Computed values

With DFT (PBEsol), we obtain for D03 Fe3Si a ΔHf of -0.4 eV atom⁻¹. Measurements on it find a formation enthalpy of -94.1 kJ/mol, or -0.244 eV/atom (298 K).
With HSEsol, we obtain for Cu4O3 (I41/amd) a spin contribution to the Cu magnetic moment of 0.69 μ_B. Measurements on it find an ordered moment of 0.46 μB (for Cu, on Cu²⁺, the only magnetic site, by neutron diffraction, on a natural single crystal).
With r2SCAN meta-GGA, we obtain for half-Heusler CoHfSb a cell volume per atom of 18 A^3/atom.
With r2SCANh, we obtain for Cl2MoO (C2/m) a ΔHf of -1.5 eV atom⁻¹. Experimentally, Cl2MoO (C2/m) has a formation enthalpy of -126 kcal/mol (298 K).